First-principles data

Within r2SCAN meta-GGA, orthorhombic yttrium hafnium oxide (Y2HfO5) (Cmcm) is found to have an electronic part of the relative permittivity at the r²SCAN level of 3.57. Within the bands' velocities (r2SCAN, with PBEsol's spin-orbit correction), tetragonal hafnium silicon selenide (P4/nmm) is found to have a ħω_p (r2SCAN, incl. any SOC correction) of 3.00 eV. hexagonal SrHgPb intermetallic (P6_3mc) was studied in r2SCAN+rVV10, where its magnetic moment per atom equals 0.00 μB/atom. tetragonal cadmium beryllium selenide (Cd4BeSe5) (I-4) was studied in AMSET without the carriers' screening of phonons (r2SCAN's bands fitted to HSE06's, with spin-orbit coupling), where its electron mobility at 900 K (AMSET) equals 72 cm2/V·s, its n-type PF_max at 900 K calculated with AMSET equals 4.4 μW/(cm K²), its n-type Seebeck coefficient S (10¹⁹ cm⁻³, 900 K, AMSET) equals -203 μV/K, its maximum n-type thermoelectric figure of merit at 900 K for an assumed κL equals 0.32, its second-best-axis μn at 900 K computed with AMSET equals 72 cm2/V·s and its electron POP scattering rate at 900 K (undoped crystal) equals 142.6 per ps. rhombohedral InGeSe3 (R-3) (temperature: 300) was studied in derived from AMSET without the carriers' screening of phonons (r2SCAN's bands fitted to HSE06's, with spin-orbit coupling), and from the phonons' Boltzmann equation (r2SCAN+rVV10), where its ZT_max (n-type, T = 600 K, κph scaled from 300 K) equals 0.154. Within an optimally tuned hybrid (PBE-based), monoclinic silver zinc gallium telluride (AgZnGaTe3) (Cm) is found to have an optimally tuned short-range exact-exchange fraction of 29.8 % and a WF spread Ω for the orbital used to tune the hybrid of 3.25 Å². The (001) surface of scheelite-type strontium molybdate was studied in r2SCAN meta-GGA, where its E_surf equals 0.52 J m⁻². tetragonal KAg4In8 intermetallic (I4/mmm) was studied in r2SCAN meta-GGA, where its formation energy from the elements equals -0.10 eV per atom. Within r2SCAN+rVV10, for the best-conducting or the mean polarisation, orthorhombic scandium palladium silicide (Sc5Pd4Si6) (Immm) (remark: above a zero of ε1 at 0.91 eV that is too damped to count) is found to have a first plasmon energy Ep (best-conducting or mean polarisation) of 17.18 eV. Within r2SCAN meta-GGA, monoclinic Y4Cu2Cd3 intermetallic (P2/m) is found to have a calculated band-gap energy of 0.00 eV. Li2Mg3Si2 (R3m) was studied in r2SCAN meta-GGA, where its κph,a (300 K, r2SCAN BTE) equals 3.28 W/mK, its κ_lat,b (300 K, BTE, r2SCAN) equals 3.28 W/mK, its κL,c(300 K) from DFT (r2SCAN) + phonon BTE equals 3.58 W/mK, its mean free path above which phonons carry half of the heat at 300 K (Boltzmann transport, r²SCAN) equals 25.9 nm, its Tr(κL)/3 of the isotopically pure material at 300 K (BTE, r2SCAN functional) equals 3.42 W/mK and its 4ph scattering rate Γ_4ph normalised by the total rate for heat-carrying modes at 300 K (BTE with r2SCAN force constants) equals 8.0 %. Within r2SCAN meta-GGA, cubic zirconium osmium nitride (Zr4Os2N) (Fd-3m) is found to have a magnetic moment per atom of 0.00 μB/atom. Within G₀W₀@r2SCAN, with spin-orbit coupling where it matters, averaged at 300 K, over all directions, B20 RuGe (P2_13) is found to have a direction-averaged hole mass from G0W0 of 2.348 m₀. The (010) surface of monoclinic scandium aluminum nitride (Sc2AlN) (C2/c) was studied in r2SCAN meta-GGA (remark: perhaps lowered by a distortion), where its E_surf equals 1.32 J m⁻². Within PET-MAD corrected by r2SCAN, hexagonal scandium titanium boride (ScTiB4) (P6/mmm) (temperature: 1600) is found to have a thermal expansion anisotropy (α_max − α_min along the cell axes) from 300 K to 1600 K in MD with a DFT-corrected potential of 1.9 ppm/°C. Within r2SCAN meta-GGA, Y3PdO (Pnma) is found to have a volume per atom of 20.7 Å³/atom. Within r2SCAN, Reuss's bound at 300 K, tetragonal magnesium orthotitanate (P4_122) is found to have a r2SCAN Reuss-averaged bulk modulus at 300 K of 152.8 GPa. When Mg2TiO4 (alloy, Fd-3m) is measured, the bulk modulus is 175 GPa (synchrotron XRD in diamond-anvil cell to 14.9 GPa). orthorhombic BaCaPb intermetallic (Pnma) was studied in r2SCAN+rVV10 with the gap of HSE06, with independent particles, where its extinction coefficient k of the film at 248 nm equals 1.81 and its index of refraction of the film at 248 nm equals 1.18. The (110) surface of monoclinic silver lead fluoride (Ag2PbF8) (C2/m) was studied in r2SCAN+rVV10 (remark: perhaps lowered by a distortion), where its E_surf equals 0.57 J m⁻². hexagonal calcium gallium nitride (Ca3GaN3) (P6_3/m) was studied in ensemble Monte Carlo (on r2SCAN's valleys corrected by HSE06), where its electron velocity roll-off from the peak field Ep to 2E_p equals 43 %, its maximum electron drift velocity equals 2.19 10⁷ cm/s, its electric field to reach 90% of the maximum electron drift velocity equals 120 kV/cm, its electron drift mobility in the field direction from Monte Carlo simulation equals 450 cm2/V·s, its electric field at peak electron drift velocity equals 170 kV/cm and its average carrier energy for electrons under a 300 kV/cm applied field equals 0.612 eV. Within BSE on r2SCAN, orthorhombic ZnSnN2 (Pna21) (element: N, site: N2) is found to have a BSE core-exciton binding energy of the first N K-edge peak of -2.1 eV and a N K-edge linear dichroism of 1.83 Mb. Within DD-RSH-CAM with spin-orbit coupling, gamma-Sr2GeSe4 is found to have a calculated band-gap energy of 3.17 eV. Experimentally, it has a band gap of 2.0 eV (optical). orthorhombic yttrium gallium germanide (Y4GaGe3) (Pmm2) was studied in r2SCAN meta-GGA, where its r2SCAN square-wire resistivity ρ (w = 8 nm, T = 300 K, any SOC correction included) equals 21.6 μΩ·cm, its electron transport relaxation time τtr at 300 K (Drude model, r2SCAN, incl. any SOC correction) equals 12.0 fs, its Ziman resistivity ρe-ph at T = 77 K equals 5.12 μΩ·cm, its ħω_p (r2SCAN, incl. any SOC correction) equals 3.52 eV, its d ln ρe-ph/dT at T = 300 K (r2SCAN, SOC-corrected where applicable) equals 0.360 % per K and its r2SCAN electrical resistivity anisotropy ratio (max/min, including any SOC correction) equals 6.43. Within HSE06 hybrid DFT, BaSm2CoO5 (Imm2) is found to have a formation energy from the elements of -2.91 eV per atom. Within r2SCAN+rVV10, rhombohedral iridium sulfide (Ir3S8) (R-3) is found to have a shear modulus μ of 91 GPa and a Young modulus of 222 GPa. Li3TbTe3 (R-3) was studied in r2SCAN meta-GGA, where its volume per atom equals 27.9 Å³/atom. Zn3BeS4 (I-42m) was studied in HSE06 hybrid DFT, where its calculated band-gap energy equals 4.01 eV. Within r2SCAN meta-GGA, the (33-1) surface of monoclinic silver cadmium aluminum telluride (AgCdAlTe3) (Cc) is found to have an E_surf of 0.32 J m⁻². orthorhombic Sc3Ni2Zn3 intermetallic (Cmcm) (spin-orbit: if heavy) was studied in r2SCAN meta-GGA, where its phonon-limited resistivity at 300 K along the most conductive direction (r2SCAN, with any spin-orbit correction) equals 37.88 μΩ·cm, its r2SCAN electrical resistivity anisotropy ratio (max/min, including any SOC correction) equals 2.87, its Ziman resistivity ρe-ph at T = 77 K (r²SCAN plus SOC correction, if any) equals 8.58 μΩ·cm, its d ln ρe-ph/dT at T = 300 K (r2SCAN, SOC-corrected where applicable) equals 0.356 % per K, its electron transport relaxation time τtr at 300 K (Drude model, r2SCAN, incl. any SOC correction) equals 8.0 fs and its ħω_p (r2SCAN, incl. any SOC correction) equals 3.55 eV. Within r2SCAN meta-GGA, cubic NiBe4Al intermetallic (F-43m) is found to have a magnetic moment per atom of 0.00 μB/atom. Mn2V3O8 (P31c) (gap: HSE06, wavelength: 202, period: 105, width: 31, height: 157) was studied in r2SCAN+U with the gap of HSE06, with independent particles, where its index of refraction of the film at 202 nm equals 1.95 and its extinction coefficient k of the film at 202 nm equals 1.01. Within r2SCAN meta-GGA, monoclinic calcium iron fluoride (CaFeF5) (P2_1/c) is found to have a magnetic moment per atom of 0.00 μB/atom.